Computed values

MnCoNi3Be2Si (space group P-4m2) was studied in r2SCAN, where its atomic volume equals 10.0 A^3/atom. Ga11Y2O4 (space group R-3m, rhombohedral) was studied in r2SCAN, where its atomic volume equals 17.5 A^3/atom. CoNa2P2O7 (space group P-421m, tetragonal) was studied in r2SCAN+U+rVV10, where its atomic volume equals 12.5 A^3/atom. Within r2SCAN+U+rVV10, VSnF4 (space group P21/c, monoclinic) is found to have an atomic volume of 14.2 A^3/atom. Within r2SCAN, Bi3Mg5Ca (space group P-3m1, trigonal) is found to have an atomic volume of 28.4 A^3/atom. Within r2SCAN+U, Mn2IrO6 (space group Pm, monoclinic) is found to have an atomic volume of 13.3 A^3/atom. Au4SrS3 (space group Pnma, orthorhombic) was studied in r2SCAN, where its atomic volume equals 22.9 A^3/atom. Within r2SCAN, PbNaCs4NS3 (space group P1, triclinic) is found to have an atomic volume of 36.4 A^3/atom. Within r2SCAN+rVV10, CaPb2SnPo2Te2 (space group Pmmm) is found to have an atomic volume of 34.2 A^3/atom. Within r2SCAN, AlRhMn (space group P4/mmm, tetragonal) is found to have an atomic volume of 13.8 A^3/atom. Within r2SCAN+rVV10, ScMgSbO5 (space group Cc, monoclinic) is found to have an atomic volume of 11.6 A^3/atom. Within r2SCAN, HfMg (space group P-3m1, trigonal) (spin-paired calculation) is found to have an atomic volume of 22.6 A^3/atom. Within r2SCAN, Sc2CuO4 (space group P21/c, monoclinic) is found to have an atomic volume of 11.5 A^3/atom. Within r2SCAN, Nb5Fe3 (space group P4/mmm) is found to have an atomic volume of 15.7 A^3/atom. In experiments on Al2MgO4 (Fd-3m), the volume is 9.42 Å³/atom (diffraction). Within r2SCAN, Al2MgO4 (space group Pc, monoclinic) is found to have an atomic volume of 12.2 A^3/atom. Ti4ScP5 (space group Cmcm, orthorhombic) was studied in r2SCAN+rVV10, where its atomic volume equals 16.0 A^3/atom. MnCuZnP2 (space group Cm) was studied in r2SCAN+rVV10, where its atomic volume equals 15.5 A^3/atom. Mn3MoNbP5 (space group Pmn21, orthorhombic) was studied in r2SCAN+rVV10, where its atomic volume equals 14.1 A^3/atom. Zn6MoNb2 (space group P63/mmc, hexagonal) was studied in r2SCAN, where its atomic volume equals 14.4 A^3/atom. Cr5Nb2W2O18 (space group P42nm) was studied in r2SCAN+U, where its atomic volume equals 10.7 A^3/atom. Al2KSbO6 (space group P1, triclinic) was studied in r2SCAN, where its atomic volume equals 11.7 A^3/atom. VCa5P4 (space group P1, triclinic) was studied in r2SCAN, where its atomic volume equals 24.4 A^3/atom. Within r2SCAN+rVV10, Cd6Tl3CsTe8 (space group P-3m1, trigonal) is found to have an atomic volume of 34.8 A^3/atom. MgWMo2Se6 (space group C2/m) was studied in r2SCAN+rVV10, where its atomic volume equals 20.4 A^3/atom. Re3MoC2 (space group P-6m2, hexagonal) was studied in r2SCAN, where its atomic volume equals 11.7 A^3/atom. Re2TaC2 (space group R-3m, rhombohedral) was studied in r2SCAN, where its atomic volume equals 11.5 A^3/atom. Y2TiN2 (space group I4/mmm) was studied in r2SCAN, where its atomic volume equals 15.7 A^3/atom. Within r2SCAN+rVV10, Ge5C2F2 (space group P-1, triclinic) is found to have an atomic volume of 17.4 A^3/atom. In the lab, BN (F-43m) shows a volume of 5.91 Å³/atom (diffraction). c-BN was studied in r2SCAN, where its atomic volume equals 5.9 A^3/atom. In experiments on MgB4 (Pnma), the volume is 9.04 Å³/atom (diffraction). MgB4 (space group Pnma, orthorhombic) was studied in SCAN, where its atomic volume equals 8.8 A^3/atom. Within r2SCAN, Ag2Cs12S5 (space group I4/mmm, tetragonal) is found to have an atomic volume of 44.7 A^3/atom. TiBaO (space group P-1, triclinic) was studied in r2SCAN, where its atomic volume equals 26.3 A^3/atom.